{"compound": "Ge3Si3N8", "space_group": "Cc", "system": "at 20 GPa", "method": "MACE-MPA-0 (machine-learned potential)", "atomic volume [Å³/atom]": 10.6}
{"compound": "NiPdPt2Si4", "space_group": "Pm", "system": "+1% biaxial strain in the (100) plane", "method": "MACE-MPA-0 (machine-learned potential)", "atomic volume [Å³/atom]": 14.6}
{"compound": "W3MoC4", "space_group": "Amm2", "method": "PBE", "atomic volume [Å³/atom]": 10.5}
{"compound": "ordered InSb0.75P0.25", "space_group": "P-43m", "method": "PBEsol", "atomic volume [Å³/atom]": 32.1}
{"compound": "titanium orthosilicate", "space_group": "F-43m", "system": "at 4 GPa", "method": "WC", "atomic volume [Å³/atom]": 19.9}
{"compound": "CeOSe", "space_group": "F-43m", "method": "SevenNet-0 (machine-learned potential)", "atomic volume [Å³/atom]": 20.6}
{"compound": "CaIrS2O", "space_group": "Cmcm", "system": "at 2.5 GPa", "method": "MACE-MPA-0+D3(BJ) (machine-learned potential)", "atomic volume [Å³/atom]": 15.5}
{"compound": "As2CaIr2", "space_group": "I4/mmm", "method": "r2SCAN", "atomic volume [Å³/atom]": 19.1}
{"compound": "Hf2O8TiZr", "space_group": "I-42m", "system": "+2% uniaxial strain along [110]", "method": "revTPSS", "atomic volume [Å³/atom]": 10.9}
{"compound": "rock-salt lead monotelluride", "system": "+1% uniaxial strain along [001]", "method": "PBE", "atomic volume [Å³/atom]": 35.6, "experiment": "unstrained PbTe (Fm-3m): volume 33.36 Å³/atom (120 K, diffraction)"}
{"compound": "h-BN", "space_group": "P63/mmc", "system": "+3% biaxial strain in the (0001) plane", "method": "rev-vdW-DF2", "atomic volume [Å³/atom]": 9.5, "experiment": "unstrained BN (P63/mmc): volume 9.04 Å³/atom (diffraction)"}
{"compound": "CoAl", "space_group": "P63/mmc", "system": "no spin", "method": "r2SCAN", "atomic volume [Å³/atom]": 11.8}
{"compound": "F4MgPd", "space_group": "Cmmm", "system": "+1% biaxial strain in the (010) plane", "method": "PET-MAD-S 1.6 (machine-learned potential)", "atomic volume [Å³/atom]": 12.5}
{"compound": "rutile vanadium(IV) oxide", "method": "PBEsol", "atomic volume [Å³/atom]": 9.6, "experiment": "volume 9.77 Å³/atom (diffraction)"}
{"compound": "Cd3HgMgS5", "space_group": "R3m", "method": "LDA", "atomic volume [Å³/atom]": 24.1}
{"compound": "ordered Na0.5Li2.5P", "space_group": "P3m1", "system": "+2% biaxial strain in the (0001) plane", "method": "PET-OMAD-S (machine-learned potential)", "atomic volume [Å³/atom]": 16.3}
{"compound": "S2Se2SnV", "space_group": "P3m1", "system": "+0.8% biaxial strain in the (0001) plane", "method": "r2SCAN+D3(BJ)", "atomic volume [Å³/atom]": 22.2}
{"compound": "AsClLaRb", "space_group": "R3m", "method": "SevenNet-0 (machine-learned potential)", "atomic volume [Å³/atom]": 34.3}
{"compound": "C4Ge4Si7Zr", "space_group": "P3m1", "method": "PET-OMAD-S (machine-learned potential)", "atomic volume [Å³/atom]": 14.7}
{"compound": "BaO6SrZr2", "space_group": "Pmm2", "system": "-1.5% uniaxial strain along [010]", "method": "MACE-MPA-0 (machine-learned potential)", "atomic volume [Å³/atom]": 15.0}
{"compound": "MoTaW2", "space_group": "P2/m", "method": "PBEsol", "atomic volume [Å³/atom]": 16.0}
{"compound": "hexagonal diamond (carbon)", "method": "rVV10", "atomic volume [Å³/atom]": 5.8, "experiment": "volume 5.56 Å³/atom (diffraction)"}
{"compound": "CoAgNi", "space_group": "P3m1", "system": "-1.5% uniaxial strain along [0001]", "method": "EAM (force field)", "atomic volume [Å³/atom]": 13.3}
{"compound": "rock-salt ZrN", "space_group": "Fm-3m", "system": "+4.5% biaxial strain in the (110) plane", "method": "PBEsol", "atomic volume [Å³/atom]": 12.5, "experiment": "unstrained ZrN (Fm-3m): volume 11.99 Å³/atom (diffraction)"}